DFT results

1. Ca₂Ni₂Rh (space group #71): r2SCAN (remark: metallic, and in good metals electrons carry most of the heat) electronic thermal conductivity by Wiedemann Franz at 300 K 53 W/(m K), bulk over shear modulus 2.25, longitudinal sound speed 4.94 km/s, transverse sound speed 2.61 km/s, mean sound speed 2.92 km/s, Debye temperature 329 K, minimum lattice thermal conductivity 0.81 W/(m K)
2. LaAuGaAl₂ (space group #44): r2SCAN (remark: metallic, and in good metals electrons carry most of the heat) electronic thermal conductivity by Wiedemann Franz at 300 K 42 W/(m K), bulk over shear modulus 1.89, longitudinal sound speed 4.58 km/s, transverse sound speed 2.55 km/s, mean sound speed 2.84 km/s, Debye temperature 308 K, minimum lattice thermal conductivity 0.71 W/(m K)
3. NdNi₂In (space group #51): r2SCAN (remark: metallic, and in good metals electrons carry most of the heat) electronic thermal conductivity by Wiedemann Franz at 300 K 30 W/(m K), bulk over shear modulus 2.40, longitudinal sound speed 4.10 km/s, transverse sound speed 2.12 km/s, mean sound speed 2.37 km/s, Debye temperature 267 K, minimum lattice thermal conductivity 0.66 W/(m K)
4. V2Al (space group I4/mmm): r2SCAN (remark: metallic, and in good metals electrons carry most of the heat) electronic thermal conductivity by Wiedemann Franz at 300 K 26 W/(m K), bulk over shear modulus 1.40, longitudinal sound speed 6.98 km/s, transverse sound speed 4.22 km/s, mean sound speed 4.67 km/s, Debye temperature 575 K, minimum lattice thermal conductivity 1.5 W/(m K)
5. ScTiCu₄In₂ (space group #123): r2SCAN (remark: metallic, and in good metals electrons carry most of the heat) electronic thermal conductivity by Wiedemann Franz at 300 K 49 W/(m K), bulk over shear modulus 2.18, longitudinal sound speed 5.00 km/s, transverse sound speed 2.67 km/s, mean sound speed 2.98 km/s, Debye temperature 356 K, minimum lattice thermal conductivity 0.93 W/(m K)
6. TiZn₂Sn (space group #123): r2SCAN (remark: metallic, and in good metals electrons carry most of the heat) electronic thermal conductivity by Wiedemann Franz at 300 K 75 W/(m K), bulk over shear modulus 1.65, longitudinal sound speed 5.08 km/s, transverse sound speed 2.94 km/s, mean sound speed 3.26 km/s, Debye temperature 381 K, minimum lattice thermal conductivity 0.94 W/(m K)
7. Nb₂BC (space group #63): r2SCAN (remark: metallic, and in good metals electrons carry most of the heat) electronic thermal conductivity by Wiedemann Franz at 300 K (PBEsol) 31 W/(m K), bulk over shear modulus 1.60, longitudinal sound speed 8.16 km/s, transverse sound speed 4.76 km/s, mean sound speed 5.28 km/s, Debye temperature 697 K, minimum lattice thermal conductivity 1.9 W/(m K)
8. ordered Mg₀.₅Zn₀.₅Pt (space group #123): r2SCAN (remark: metallic, and in good metals electrons carry most of the heat) electronic thermal conductivity by Wiedemann Franz at 300 K 180 W/(m K), bulk over shear modulus 2.40, longitudinal sound speed 4.36 km/s, transverse sound speed 2.26 km/s, mean sound speed 2.53 km/s, Debye temperature 307 K, minimum lattice thermal conductivity 0.82 W/(m K)
9. YbIn₂ (space group #194): r2SCAN (remark: metallic, and in good metals electrons carry most of the heat) electronic thermal conductivity by Wiedemann Franz at 300 K 37 W/(m K), bulk over shear modulus 1.52, longitudinal sound speed 3.31 km/s, transverse sound speed 1.96 km/s, mean sound speed 2.17 km/s, Debye temperature 218 K, minimum lattice thermal conductivity 0.46 W/(m K)
10. Ti4AgAu (space group P4/mmm): r2SCAN (remark: metallic, and in good metals electrons carry most of the heat) electronic thermal conductivity by Wiedemann Franz at 300 K (PBEsol) 17 W/(m K), bulk over shear modulus 2.45, longitudinal sound speed 5.05 km/s, transverse sound speed 2.60 km/s, mean sound speed 2.91 km/s, Debye temperature 336 K, minimum lattice thermal conductivity 0.86 W/(m K)
11. LaRu2PN (space group Cmcm): r2SCAN (remark: metallic, and in good metals electrons carry most of the heat) electronic thermal conductivity by Wiedemann Franz at 300 K 11 W/(m K), bulk over shear modulus 2.78, longitudinal sound speed 5.92 km/s, transverse sound speed 2.92 km/s, mean sound speed 3.28 km/s, Debye temperature 394 K, minimum lattice thermal conductivity 1.1 W/(m K)
12. TaNbCo (space group #69): r2SCAN (remark: metallic, and in good metals electrons carry most of the heat) electronic thermal conductivity by Wiedemann Franz at 300 K 15 W/(m K), bulk over shear modulus 3.04, longitudinal sound speed 5.17 km/s, transverse sound speed 2.47 km/s, mean sound speed 2.78 km/s, Debye temperature 333 K, minimum lattice thermal conductivity 0.91 W/(m K)
13. PrSi (space group #62): r2SCAN (remark: metallic, and in good metals electrons carry most of the heat) electronic thermal conductivity by Wiedemann Franz at 300 K 15 W/(m K), bulk over shear modulus 1.48, longitudinal sound speed 5.17 km/s, transverse sound speed 3.08 km/s, mean sound speed 3.41 km/s, Debye temperature 349 K, minimum lattice thermal conductivity 0.74 W/(m K)
14. HfTe4 (space group P4/mcc): r2SCAN+rVV10 (remark: metallic, and in good metals electrons carry most of the heat) electronic thermal conductivity by Wiedemann Franz at 300 K (r2SCAN) 9.3 W/(m K), bulk over shear modulus 1.29, longitudinal sound speed 3.01 km/s, transverse sound speed 1.86 km/s, mean sound speed 2.05 km/s, Debye temperature 193 K, minimum lattice thermal conductivity 0.38 W/(m K)
15. Mo3NiB3 (space group Cmcm): r2SCAN (remark: metallic, and in good metals electrons carry most of the heat) electronic thermal conductivity by Wiedemann Franz at 300 K 31 W/(m K), bulk over shear modulus 1.58, longitudinal sound speed 8.19 km/s, transverse sound speed 4.80 km/s, mean sound speed 5.32 km/s, Debye temperature 729 K, minimum lattice thermal conductivity 2.1 W/(m K)
16. CaAu5 (space group F-43m): r2SCAN (remark: metallic, and in good metals electrons carry most of the heat) electronic thermal conductivity by Wiedemann Franz at 300 K 24 W/(m K), bulk over shear modulus 3.89, longitudinal sound speed 3.26 km/s, transverse sound speed 1.43 km/s, mean sound speed 1.61 km/s, Debye temperature 177 K, minimum lattice thermal conductivity 0.47 W/(m K)
17. Rh2GeAs (space group Pmc21): r2SCAN (remark: metallic, and in good metals electrons carry most of the heat) electronic thermal conductivity by Wiedemann Franz at 300 K 32 W/(m K), bulk over shear modulus 2.10, longitudinal sound speed 5.52 km/s, transverse sound speed 2.98 km/s, mean sound speed 3.32 km/s, Debye temperature 398 K, minimum lattice thermal conductivity 1.0 W/(m K)
18. YPdZnGe₂ (space group #119): r2SCAN (remark: metallic, and in good metals electrons carry most of the heat) electronic thermal conductivity by Wiedemann Franz at 300 K 37 W/(m K), bulk over shear modulus 2.18, longitudinal sound speed 4.83 km/s, transverse sound speed 2.58 km/s, mean sound speed 2.88 km/s, Debye temperature 327 K, minimum lattice thermal conductivity 0.81 W/(m K)
19. ScMgAg2 (space group Fm-3m): r2SCAN (remark: metallic, and in good metals electrons carry most of the heat) electronic thermal conductivity by Wiedemann Franz at 300 K 53 W/(m K), bulk over shear modulus 2.53, longitudinal sound speed 4.44 km/s, transverse sound speed 2.26 km/s, mean sound speed 2.53 km/s, Debye temperature 283 K, minimum lattice thermal conductivity 0.70 W/(m K)
20. Li₂AuGa (space group #216): r2SCAN (remark: metallic, and in good metals electrons carry most of the heat) electronic thermal conductivity by Wiedemann Franz at 300 K 84 W/(m K), bulk over shear modulus 2.16, longitudinal sound speed 3.76 km/s, transverse sound speed 2.01 km/s, mean sound speed 2.25 km/s, Debye temperature 273 K, minimum lattice thermal conductivity 0.72 W/(m K)
21. ScMgRhPt (space group #216): r2SCAN (remark: metallic, and in good metals electrons carry most of the heat) electronic thermal conductivity by Wiedemann Franz at 300 K 87 W/(m K), bulk over shear modulus 4.48, longitudinal sound speed 4.41 km/s, transverse sound speed 1.83 km/s, mean sound speed 2.07 km/s, Debye temperature 245 K, minimum lattice thermal conductivity 0.71 W/(m K)
22. monoclinic CoGe: r2SCAN (remark: metallic, and in good metals electrons carry most of the heat) electronic thermal conductivity by Wiedemann Franz at 300 K 49 W/(m K), bulk over shear modulus 1.77, longitudinal sound speed 5.93 km/s, transverse sound speed 3.37 km/s, mean sound speed 3.75 km/s, Debye temperature 475 K, minimum lattice thermal conductivity 1.3 W/(m K) [observed: CoGe (P213): Debye temperature 403 K (calorimetric, T^3 term of the low-temperature heat capacity)]
23. PdSi (space group #129): r2SCAN (remark: metallic, and in good metals electrons carry most of the heat) electronic thermal conductivity by Wiedemann Franz at 300 K (PBEsol) 63 W/(m K), bulk over shear modulus 2.72, longitudinal sound speed 5.58 km/s, transverse sound speed 2.77 km/s, mean sound speed 3.11 km/s, Debye temperature 382 K, minimum lattice thermal conductivity 1.1 W/(m K)
24. TaO (space group Pm-3m): r2SCAN (remark: metallic, and in good metals electrons carry most of the heat) electronic thermal conductivity by Wiedemann Franz at 300 K 36 W/(m K), bulk over shear modulus 1.58, longitudinal sound speed 6.30 km/s, transverse sound speed 3.69 km/s, mean sound speed 4.10 km/s, Debye temperature 526 K, minimum lattice thermal conductivity 1.4 W/(m K)